Compound; Symmetry; Case; Functional; Remark; Result; experiment
ordered NiGe0.25Si0.75; Pm; -; DFT-PBE; -; mean distance from the Ni site to its 10 nearest neighbours 2.518 Å; -
EuReC4; Pbam; -; PBE+U; -; magnetic moment 0.0 μB per atom; -
BrCaCl; P2/m; -; DFT-PBEsol; -; volume 30 Å³ per atom; -
BaLiAgGeSe4; I-4; +3% uniaxial strain along [001]; DFT-PBEsol; doubtful; static dielectric constant 11; -
Hf2N5TiZr2; Immm; -3% biaxial strain in the (010) plane; PET-OMat-S (machine-learned potential); -; "energy relative to the unstrained cell 40.21 meV/atom; mean in-plane stress, positive in tension -20.34 GPa"; -
Fe2O3; R-3c; -1% uniaxial strain along [0001]; DFT-PBE; -; "lattice constant a 4.802 Å; lattice constant c 13.19 Å; density 6.041 g/cm³; mean distance to the nearest neighbour 1.897 Å; shortest distance from Fe to its first shell of neighbours 1.897 Å; longest distance from Fe to its first shell of neighbours 1.964 Å"; "unstrained Fe2O3 (alpha-Fe2O3 hematite (corundum type), R-3c): a = 5.038, c = 13.77 Å; unstrained Fe2O3 (haematite (α), R-3c): density = 5.3 g/cm³"
InAlO3; R32; -; HSE06@PBE; -; calculated band gap 4.2 eV; -
MoS4Ta; -; 2D sheet; DFT-PBEsol; -; density of states within about 0.2 eV of the Fermi level 0.446 states/eV per atom; -
Se2Sn; -; 2D sheet; DFT-PBE; -; lowest optical phonon at the zone centre (negative if imaginary) 104.5 cm⁻¹; -
HgMnO2; P63/mmc; -; PBE+U; -; largest spin moment on one atom 3.640 μB; -
TiSiC2; P63mc; -; DFT-PBEsol; -; hole mass (harmonic mean over directions) 0.708 m_e; -
O7Pb3Zr2; I4/mmm; -; SevenNet-l3i5 (machine-learned potential); -; lowest optical phonon at the zone centre (negative if imaginary) -115.8 cm⁻¹; -
FMnSbSr; P4/nmm; +3% uniaxial strain along [001], other dimensions held; PET-OMat-S (machine-learned potential); doubtful: it relaxed to a cell whose proportions differ from the given one's by over 8%; "energy relative to the unstrained cell 2.435 meV/atom; uniaxial stress, positive in tension 0.767 GPa"; -
AsO4Sm; I41/a; -; DFT-PBEsol; -; formation energy -2.3 eV per atom; -
PbHfO2S; P4/mmm; at 9 GPa; DFT-PBE; -; change in volume -6.695 %; -
ordered Cd0.5Zn0.5S; P3m1; +2% biaxial strain in the (0001) plane; DFT-HSE06; -; calculated smallest direct gap 2.550 eV; -
FeMn2Ni; P4/mmm; +1.5% biaxial strain in the (100) plane; PET-MAD-S 1.6 (machine-learned potential); -; "energy relative to the unstrained cell 4.983 meV/atom; mean in-plane stress, positive in tension 5.070 GPa"; -
FeI2; P-3m1; +2% biaxial strain in the (0001) plane; rev-vdW-DF2; -; magnetic moment 0.0 μB per atom; -
cubic perovskite BaO3Ti; -; -; PET-OMAD-S (machine-learned potential); -; volume 13 Å³ per atom; volume = 12.87 Å³/atom (diffraction)
LiTaO3; R-3c; +1% uniaxial strain along [0001]; DFT-PBEsol; -; calculated band gap 3.3 eV; unstrained LiTaO3 (R3c): band gap = 4.53 eV (powder, diffuse reflectance)
GeO8Si2Zr; P-1; -; rigid-ion Morse (force field); -; "shear modulus (Hill average) 138.1 GPa; Young's modulus (Hill average) 356.4 GPa; Poisson's ratio (Hill average) 0.291; longitudinal speed of sound in a polycrystal 9.684 km/s; transverse speed of sound in a polycrystal 5.259 km/s; elastic Debye temperature 820.6 K"; -
SrCaTi2O6; Fm-3m; -; MACE-MPA-0 (machine-learned potential); -; formation energy -3.3 eV per atom; -
As3B2Ga; P3m1; -; DFT-r2SCAN; -; calculated smallest direct gap 0.779 eV; -
defect stannite ZnIn2Se4; I-42m; -; DFT-PBE; -; volume 29 Å³ per atom; ZnIn2Se4 (I-4): volume = 26.60 Å³/atom (diffraction)
F9Mg3NiRb; P-6c2; -; PBE+U; -; magnetic moment 0.1 μB per atom; -
BN; Fmm2; +4.5% biaxial strain in the (010) plane, other dimensions held; GW (G₀W₀@PBE); -; calculated band gap 4.6 eV; unstrained BN (h-BN, P63/mmc): band gap = 5.97 eV (approximate)
HfSTe; -; sheet, +1.5% biaxial strain in its plane; DFT-PBE; doubtful; electron affinity 5.2 eV; -
HfS2; -; 2D sheet; DFT-PBEsol; -; ionization energy 6.4 eV; -
CuSe; Pmmn; on the lattice of CuTe; PBE+D3(BJ); -; "density of states within about 0.2 eV of the Fermi level 0.601 states/eV per atom; mean Fermi velocity 4.348 10⁵ m/s"; -
CdPbS2; P4/mmm; -; DFT (LDA); -; density of states within about 0.2 eV of the Fermi level 0.137 states/eV per atom; -
ordered Ge0.25Si0.75O2; P3; -4.5% uniaxial strain along [1-100], other dimensions held; DFT-PBE; doubtful; hole mass (harmonic mean over directions) 2.889 m_e; -
AuLa; Cmcm; +2.25% shear strain between [100] and [001]; DFT-r2SCAN; -; "mean distance to the nearest neighbour 3.139 Å; shortest distance from Au to its first shell of neighbours 3.139 Å; longest distance from Au to its first shell of neighbours 3.246 Å"; -